scheelite-type strontium tungstate
functional: r²SCAN
lattice parameter along the a axis: 5.432 angstrom
unit-cell edge length c: 11.93 angstrom
volumetric mass density: 6.330 g/cc
average nearest-neighbor distance: 1.918 angstrom
average distance from Sr to its 8 nearest neighbors: 2.597 angstrom
expt.: a = 5.408 Å (X-ray powder diffraction), density = 6.354 g/cm³ (scheelite)

tetragonal CaZnAl (P4/nmm)
functional: PBEsol
mean atomic volume: 22.0 Å³/atom

orthorhombic TiSiC₂ (Pmc2₁)
functional: SevenNet-0 (machine-learned potential)
mean atomic volume: 11.6 Å³/atom

Cu (copper), +1% [110] uniaxial strain
functional: r²SCAN
λ_e-ph: 0.127
mean free path l_e of conduction electrons at 300 K: 40.14 nm
expt.: unstrained Cu (Fm-3m): electron–phonon coupling constant = 0.13 (average over Fermi surface)

trigonal LaAu₂InO₄ (P-3m1)
functional: r²SCAN
remark: doubtful
hole eff. mass (directional harmonic avg.): 0.745 m₀

tetragonal ordered Sr₀.₅Ca₀.₅O (P4/mmm), at 8 GPa
functional: r²SCAN
remark: without LO-TO splitting
highest optical phonon frequency at Γ: 420 cm^-1

trigonal Fe₂Co₃Ge (P-3m1)
functional: rSCAN
calculated bandgap energy: 0.00 eV

tetragonal Al₆P₅As (P-4m2)
functional: rSCAN
hole eff. mass (directional harmonic avg.): 0.383 m₀

orthorhombic YMg₅Pd₃Zn₃ (Imm2)
functional: vdW-DF-cx
N(E) within ~0.4 eV of E_F: 0.392 states/eV per atom

monoclinic InNiO₂ (C2/m)
functional: HSE06
largest atomic spin magnetic moment: 0.970 μB

InAlSe3 (C2/m), at 1.5 GPa
functional: SevenNet-l3i5+D3(BJ) (machine-learned potential)
remark: without LO-TO splitting
highest optical phonon frequency at Γ: 395 cm^-1

orthorhombic SrSnO₂ (Pmmn)
functional: HSE06
heat of formation: -2.01 eV atom⁻¹

rhombohedral LaZrN₂ (R-3m)
functional: HSE06
calculated bandgap energy: 0.00 eV

Hg3Sb2AsP3 (P31m)
functional: vdW-DF2
heat of formation: 0.05 eV atom⁻¹

tetragonal Zr₃Au₂Cd (P4/mmm)
functional: r²SCAN
heat of formation: -0.39 eV atom⁻¹

rhombohedral ordered Mg₀.₄Hg₀.₂Zn₀.₄Te (R3m)
functional: r²SCAN
remark: without LO-TO splitting
highest optical phonon frequency at Γ: 284 cm^-1

rhombohedral Ag₄LiI₅ (R-3m)
functional: MACE-MPA-0 (machine-learned potential)
mean atomic volume: 29.0 Å³/atom

tetragonal TiNi₅Sb (P4/mmm), cell parameters taken from TiPd₅Sb
functional: LAK
N(E) within ~0.2 eV of E_F: 0.666 states/eV per atom

Pt2ZnCu5 (I4/mmm)
functional: SOGGA
heat of formation: -0.22 eV atom⁻¹

MgCu2Zn (P4/mmm)
functional: HSE06
calculated bandgap energy: 0.00 eV

CdGe3C2 (P3m1), at 5 GPa
functional: r²SCAN
mean atomic volume: 15.9 Å³/atom

trigonal TiVW (P3m1)
functional: MACE-MPA-0 (machine-learned potential)
elastic stiffness constant C44: 59.92 GPa
ν_H: 0.370
longitudinal sound speed in the polycrystalline material: 4.873 km s⁻¹
aggregate shear-wave velocity V_S: 2.216 km s⁻¹
Debye temperature derived from elastic moduli: 300.0 K

orthorhombic ordered Si₀.₅Ge₀.₅ (Pmma), +4.5% biaxial strain parallel to (010)
functional: r²SCAN
strain energy E_s: 48.68 meV atom⁻¹
direction-averaged in-plane stress σ_ip (positive for tension): 7.632 GPa

triclinic SrYF₅ (P-1)
functional: G0W0+BSE
E_b (lowest direct exciton): 1.436 eV
energy of the first bright exciton: 8.421 eV
589 nm refractive index with excitonic contributions included: 1.449

rhombohedral ordered RbTa₀.₅Nb₀.₅O₃ (R3m)
functional: r²SCAN
electron effective mass: 0.80 m₀

tetragonal MoRh₂Zn (P4/mmm)
functional: PBEsol
heat of formation: -0.33 eV atom⁻¹

hexagonal Xe (xenon) (P6₃/mmc), at 4.5 GPa
functional: SevenNet-l3i5+D3(BJ) (machine-learned potential)
softest optical mode frequency at q = 0 (negative if unstable): 27.80 cm^-1

rhombohedral ordered In₂Si₀.₅Ge₁.₅O₇ (R-3m)
functional: r2SCAN+D3(BJ)
calculated minimum direct band gap: 2.195 eV

CoNiZnSn (F-43m)
functional: HSE06
net magnetic moment μ: 0.43 μB/atom

CdZn2STe2 (I-4m2), -3% uniaxial strain along [001]
functional: r²SCAN
calculated bandgap energy: 1.41 eV

tetragonal TiAuAl (I4mm)
functional: WC
mean atomic volume: 16.1 Å³/atom

tetragonal Y₃RhZn₂ (P4/mmm)
functional: PBEsol
lattice parameter along the a axis: 3.481 angstrom
unit-cell edge length c: 10.40 angstrom
volumetric mass density: 6.592 g/cc
average nearest-neighbor distance: 2.983 angstrom